First-principles data

With DFT-PBEsol, we obtain for Zn(Cu) in CuPSe (space group Pnma) (1 of 8 replaced) a substitution energy E_sub of -0.34 eV.
With DFT-PBEsol, we obtain for Zn3CdHg6S2Te8 (space group Cm) a volume per atom of 30.6 Å³/atom.
Calculations on the (100) surface of SrRuGe3 (space group I4mm) (13.3 Å film) with r²SCAN+SOC yield a workfunction of 3.80 eV.
Calculations on Sn(Si) (11-fold site) in Fe₃Al₂Si₃ (space group P1̄) (4.17% Sn doping) with DD-r²SCANH yield a calculated largest gap near E_F of 0.604 eV and a calculated highest occupied to lowest unoccupied eigenvalue gap of 0.604 eV. In experiments on undoped Fe3Al2Si3 (P-1), the band gap is 0.18 eV (polycrystal, Arrhenius plot of resistivity).
With DFT-PBEsol, we obtain for the (100) surface of CsThS₂F (space group P2₁/m) (7.9 Å thick layer) an electron affinity χ of 2.22 eV.
With SG4, we obtain for TaPbSeS (space group C2/m) a density of electronic states g(E) within roughly 0.4 eV on either side of the Fermi level of 0.375 states/eV per atom.
Calculations on the (100) surface of TiNb₄ (space group C2/m) (20.2 Å thick layer) with optB88-vdW yield a workfunction of 4.00 eV.
With vdW-DF2, we obtain for Mg(Ca) in CaCu₃Se₃ (space group R3̄) (1 of 4 replaced) a density of electronic states g(E) within roughly 0.4 eV on either side of the Fermi level of 0.604 states/eV per atom.
With DFT-PBEsol, we obtain for the (100) surface of Cu₂SnTe₃ (space group Imm2) (6.5 Å thick layer) a workfunction of 4.73 eV.
With DFT-r2SCAN, we obtain for Al(Ga) (site 2 of 7) in InGa₇N₈ (space group Pm) (1 of 14 replaced) a substitution energy E_sub of -1.89 eV.
Calculations on Cs₂AlH₄F (space group P4/mmm) with SevenNet-l3i5 (machine-learned potential) yield a volume per atom of 21.5 Å³/atom.
With DFT-PBEsol, we obtain for the (11-20) surface of SrGa5 (space group P6/mmm) (4.6 Å film) (remark: doubtful) a density of electronic states g(E) within roughly 0.2 eV on either side of the Fermi level of 0.418 states/eV per atom.
Calculations on Hf(U) in USi₃ (space group Pm3̄m) (25% Hf doping) with r²SCAN+SOC yield a density of electronic states g(E) within roughly 0.4 eV on either side of the Fermi level of 0.626 states/eV per atom.
Calculations on Se(Bi) in SrCaAgBi (space group F4̄3m) (1 of 8 replaced) with DFT-r2SCAN yield a unit-cell parameter a of 7.806 angstrom, a ⟨d_NN⟩ (dopant site, 8-fold coordination) of 3.297 angstrom and a volume change per atom of -1.372 %.
With DFT-r2SCAN, we obtain for LaIrGe (space group P213) a density of electronic states g(E) within roughly 0.4 eV on either side of the Fermi level of 0.358 states/eV per atom.
With DFT-PBEsol, we obtain for Alᵢ× in RuAl₅ (space group I4/mcm) (24-atom cell, Ru-rich growth conditions) an energy of formation of 1.39 eV.
With HISS, we obtain for hedyphane (Ca₂Pb₃As₃O₁₂Cl) a volume per atom of 15.3 Å³/atom. As measured, Ca2Pb3As3O12Cl (P63/m) has a volume of 15.23 Å³/atom (diffraction).
Calculations on the (110) surface of Pd₅Ag₃ (space group Fmmm) (4.5 Å thick layer) with DFT-HSE06 yield a workfunction of 4.93 eV.
With DFT-HSE06, we obtain for the (110) surface of LaCoPdSb₂ (space group P4/nmm) (6.8 Å thick layer) a workfunction of 4.15 eV.
Calculations on the (111) surface of YbPb₃ (space group Pm3̄m) (5.6 Å thick layer) with r²SCAN+SOC (remark: doubtful: it includes the strain energy of another functional's geometry) yield a surface energy per unit area of 0.50 J/m2.
With r²SCAN+SOC, we obtain for Y₄CuSeS₂ (space group P2/m) a density of electronic states g(E) within roughly 0.4 eV on either side of the Fermi level of 0.502 states/eV per atom.
With DFT-PBEsol, we obtain for the (010) surface of BiGaO₃ (space group Pmc2₁) (17.6 Å thick layer) a calculated band-gap energy of 1.57 eV.
Calculations on Na₃AgAu₂C₆ (space group C2/m) with DFT-HSE06 yield an average bond length from Ag to its 2 closest atoms of 2.047 angstrom and an average bond length from Au to its 2 closest atoms of 1.989 angstrom.
Calculations on the (100) surface of MgHgSe₂ (space group Pna2₁) (11.1 Å thick layer) with TM yield an ionization energy of 5.83 eV.